iron(II) chromite [Fd-3m] by optB88-vdW → effective isotropic shear modulus μ 59.9 GPa, isotropic Young's modulus 162 GPa, ν_iso 0.353, C11 243 GPa, C12 155 GPa, C13 155 GPa; vs experiment: shear modulus = 104.9 GPa (chromite, spinel, single crystal, 298 K), C11 = 322.5 GPa (chromite, single crystal, 298 K), C12 = 143.7 GPa (chromite, single crystal, 298 K)
mullite-type PbAlO(BO3) by HSE06+D3 → effective isotropic shear modulus μ 57.1 GPa, isotropic Young's modulus 143 GPa, ν_iso 0.251, C11 97.4 GPa, C12 41.5 GPa, C13 94.0 GPa
rock-salt lead sulphide by r2SCAN+D4 → effective isotropic shear modulus μ 33.0 GPa, isotropic Young's modulus 83.4 GPa, ν_iso 0.264, C11 144 GPa, C12 16.3 GPa, C13 16.3 GPa; vs experiment: shear modulus = 34.3 GPa (isotropic-solid value), Young's modulus = 70.4 GPa (ultrasonic pulse echo), Poisson's ratio = 0.28 (galena, isotropic mean value for mineral), C11 = 127 GPa (galena, single crystal, 298 K), C12 = 29.8 GPa (300 K)
α-bismuth(III) telluride by MS2 → effective isotropic shear modulus μ 13.1 GPa, isotropic Young's modulus 30.4 GPa, ν_iso 0.164, C11 58.7 GPa, C12 13.9 GPa, C13 7.4 GPa; vs experiment: shear modulus = 18 GPa (polycrystal, 300 K, resonant ultrasound), Young's modulus = 47 GPa (polycrystal, 300 K, resonant ultrasound), C11 = 68.47 GPa (single crystal, 300 K), C12 = 21.77 GPa (single crystal, 300 K), C13 = 27.04 GPa (single crystal, 300 K)
tetragonal zircon BiVO4 [I41/amd] by PBE → effective isotropic shear modulus μ 35.4 GPa, isotropic Young's modulus 95.7 GPa, ν_iso 0.352, C11 173 GPa, C12 39.6 GPa, C13 81.9 GPa
beta-brass (CuZn) [Pm-3m] by r2SCAN+rVV10 → effective isotropic shear modulus μ 42.1 GPa, isotropic Young's modulus 115 GPa, ν_iso 0.365, C11 154 GPa, C12 136 GPa, C13 136 GPa; vs experiment: shear modulus = 36.9 GPa (298 K, Hill average of single-crystal elastic constants, ultrasonic), Poisson's ratio = 0.356 (298 K, adiabatic, Hill average of single-crystal elastic constants, ultrasonic), C11 = 129 GPa (B2, single crystal, 298 K), C12 = 110 GPa (B2, single crystal, 298 K); CuZn (bcc): Young's modulus = 98.067 GPa (polycrystal)
filled skutterudite PrFe4P12 by PBE0 → effective isotropic shear modulus μ 132 GPa, isotropic Young's modulus 314 GPa, ν_iso 0.189, C11 354 GPa, C12 75.7 GPa, C13 75.7 GPa
ferrous orthosilicate olivine by PBE+U → effective isotropic shear modulus μ 31.9 GPa, isotropic Young's modulus 87.8 GPa, ν_iso 0.377, C11 150 GPa, C12 83.9 GPa, C13 77.8 GPa; vs experiment: shear modulus = 51 GPa (300 K), Young's modulus = 141 GPa (296 K, from the bulk modulus and Poisson's ratio measured by Chung), Poisson's ratio = 0.336 (300 K, isotropic, derived from measured elastic moduli)
powellite (calcium molybdate) by AM05 → effective isotropic shear modulus μ 34.9 GPa, isotropic Young's modulus 90.6 GPa, ν_iso 0.299, C11 135 GPa, C12 56.2 GPa, C13 45.5 GPa; vs experiment: shear modulus = 40 GPa, Young's modulus = 103 GPa, Poisson's ratio = 0.29, C11 = 144.7 GPa (single crystal), C12 = 66.4 GPa (single crystal), C13 = 46.6 GPa (tetragonal, single crystal, 298 K)
C15 CaAl2 [Fd-3m] by PBEsol → effective isotropic shear modulus μ 43.5 GPa, isotropic Young's modulus 105 GPa, ν_iso 0.206, C11 118 GPa, C12 30.3 GPa, C13 30.3 GPa; vs experiment: Young's modulus = 85.5 GPa (nanoindentation), C11 = 97 GPa
Fe3Al [Fm-3m] by PBE → effective isotropic shear modulus μ 69.3 GPa, isotropic Young's modulus 183 GPa, ν_iso 0.324, C11 203 GPa, C12 159 GPa, C13 159 GPa; vs experiment: Young's modulus = 141 GPa, C11 = 171 GPa (298 K), C12 = 130.61 GPa (DO3)
Ti2InC MAX phase by LDA → effective isotropic shear modulus μ 109 GPa, isotropic Young's modulus 264 GPa, ν_iso 0.206, C11 320 GPa, C12 79.4 GPa, C13 68.0 GPa